PBE+D3(BJ) predicts that Al$_2$GaSb$_2$As (space group P3m1) has a lowest zone-center optical phonon frequency (negative if imaginary) of 45.42 cm⁻¹.

vdW-DF-cx predicts that NbMoS$_2$Se$_2$ (space group P3m1) (remark: doubtful: it includes the strain energy of another functional's geometry) has an enthalpy of formation of -0.95 eV atom⁻¹.

GGA-PBEsol predicts that YPdBi (space group F$\bar{4}$3m) (lattice parameters set to YNiBi values) has a mean nearest-neighbour distance of 2.769 Å and a Pd-site bond length averaged over the 8 nearest neighbours of 2.769 Å.

GGA-PBE gives cubic NbN (remark: without LO-TO splitting) a top zone-centre optical mode of 357 cm⁻¹.

HSE06@PBE gives wurtzite GeC (space group P63mc) (at 4.5 GPa) a theoretical VBM–CBM gap of 3.28 eV.

WC predicts that Li2VNbO6 (space group R-3) has a volume per atom of 9.9 Å³/atom.

GGA-PBEsol predicts that B2 AlRu (space group Pm-3m) has an enthalpy of formation of -0.62 eV atom⁻¹. In experiments on AlRu (Pm-3m), the formation enthalpy is -120 kJ/mol.

GGA-PBEsol predicts that Ba$_3$BPO$_3$ (space group P6$_3$/mmc) (+2% (0001) biaxial strain, out-of-plane dimension fixed) (remark: without LO-TO splitting) has a top zone-centre optical mode of 1159 cm⁻¹.

HSEsol gives CsCu$_2$Br$_3$ (space group Cmcm) a theoretical VBM–CBM gap of 3.35 eV. Experiment gives it an optical gap of 3.89 eV (powder, photoluminescence excitation peak at room temperature).

GGA-PBE gives ordered Hf$_{0.75}$Zr$_{0.25}$O$_2$ (space group I$\bar{4}$2m) (biaxial ε$_∥$ = +1%, (001) plane) a volume per atom of 11.5 Å³/atom.

GGA-PBEsol gives Li$_2$I$_3$ (space group R$\bar{3}$c) a mean density of states in a window of roughly ±0.2 eV centred on E$_F$ of 0.977 states/eV per atom.

HSE gives a sheet of HfSnSSe3 (+1.5% biaxial strain in its plane) a theoretical min. direct gap of 1.143 eV.

AM05 gives ZnI$_2$O$_6$ (space group P2$_1$) (biaxial ε$_∥$ = -0.75%, (001) plane) (remark: doubtful: it relaxed to a cell whose proportions differ from the given one's by over 8%) a strain-induced change in total energy of 0.438 meV per atom and a mean in-plane normal stress in the tension-positive convention of -0.582 GPa.

TASK gives GePSe$_3$ (space group C2/m) a theoretical VBM–CBM gap of 1.42 eV.

GGA-PBEsol predicts that LaAu$_2$ (space group P6/mmm) (remark: doubtful) has a mean nearest-neighbour distance of 2.921 Å and an Au-site bond length averaged over the 3 nearest neighbours of 2.744 Å.

GGA-PBEsol gives modified-fluorite RuO$_2$ a volume per atom of 9.3 Å³/atom. In experiments on RuO2 (P42/mnm), the volume is 10.45 Å³/atom (diffraction).

DFT-LDA predicts that Zn₂AsBr (space group P3m1) (remark: doubtful) has a shear modulus (VRH average) of 5.61 GPa, an isotropic Young's modulus in the Voigt–Reuss–Hill (VRH) scheme of 16.12 GPa, an elastic constant C$_{11}$ of 73.26 GPa, an elastic constant C$_{12}$ of 70.94 GPa, an elastic constant C$_{13}$ of 16.85 GPa and an elastic constant C$_{33}$ of 56.37 GPa.

PET-OMat-S+D3(BJ) (machine-learned potential) gives BeGa2O4 (space group P21/m) a volume per atom of 11.5 Å³/atom.

AM05 predicts that NbP (space group P63/mmc) (started as wurtzite) has an enthalpy of formation of -0.58 eV atom⁻¹.

GGA-PBE predicts that K$_5$NiAs$_2$ (space group P6$_3$/mmc) has a theoretical E$_g$ sampled on the k-grid (possibly larger than the full-zone gap, set to 0 when less than 0.1 eV) of 0.00 eV.

SevenNet-0+D3(BJ) (machine-learned potential) predicts that WS$_2$ (space group P6$_3$/mmc) (biaxial ε$_∥$ = +1.5%, (0001) plane) has a volume per atom of 17.8 Å³/atom. In experiments on unstrained WS2 (P63/mmc), the volume is 17.68 Å³/atom (diffraction).

DFT-LDA predicts that AlP (space group P$\bar{6}$m2) has a mean density of states in a window of roughly ±0.2 eV centred on E$_F$ of 0.317 states/eV per atom, a ⟨v$_F$⟩ of 11.39 10⁵ m/s and a total energy per atom referenced to the wurtzite (B4) structure of 420.1 meV per atom.

HSE06@PBE predicts that high quartz (SiO$_2$) (biaxial ε$_∥$ = +3%, (10$\bar{1}$0) plane) has a theoretical VBM–CBM gap of 7.09 eV. Measurements on unstrained SiO2 (hexagonal, P3121) find a band gap of 8.9 eV (direct).

PBE+D3(BJ) predicts that BP (space group Fm-3m) has an enthalpy of formation of 0.53 eV atom⁻¹. As measured, BP (cubic, F-43m) has a formation enthalpy of -115.5 kJ/mol (298 K).

r²SCAN predicts that cubic CaTiO$_3$ (space group Pm$\bar{3}$m) has a volume per atom of 11.4 Å³/atom. In the lab, CaTiO3 (Pnma) shows a volume of 11.17 Å³/atom (diffraction).

GGA-PBEsol predicts that BaSrAs$_4$O$_{12}$ (space group P2/m) has an average electron effective mass of 0.45 m₀.

GGA-PBE predicts that ordered Sn$_{0.5}$Si$_{0.5}$O$_2$ (space group C222$_1$) has an enthalpy of formation of -2.05 eV atom⁻¹.

PET-MAD-S 1.6 (machine-learned potential) gives ordered Mg$_{0.5}$Hg$_{0.5}$S (space group R3m) (biaxial ε$_∥$ = -1.5%, (0001) plane) a strain-induced change in total energy of 3.442 meV per atom and a mean in-plane normal stress in the tension-positive convention of -1.484 GPa.

PET-OMAD-S (machine-learned potential) gives B$_2$NP (space group P$\bar{3}$m1) (remark: doubtful: it includes the strain energy of another functional's geometry) an enthalpy of formation of 1.03 eV atom⁻¹.

GGA-PBE predicts that beta-GaN (at a pressure of 4 GPa) has a cell length a of 4.516 Å, a calculated density of 6.040 g/cm3, a mean nearest-neighbour distance of 1.955 Å and a N-site bond length averaged over the 4 nearest neighbours of 1.955 Å. In experiments on GaN (cubic, F-43m) at ambient pressure, a = 4.52 Å (300 K). In experiments on GaN (zincblende, F-43m) at ambient pressure, the density is 6.08 g/cm³.

GGA-PBE gives CsHf2P2 (space group I4/mmm) a lowest zone-center optical phonon frequency (negative if imaginary) of 33.63 cm⁻¹.

GGA-PBEsol gives AuBSe$_2$ (space group P3m1) a theoretical VBM–CBM gap of 0.00 eV.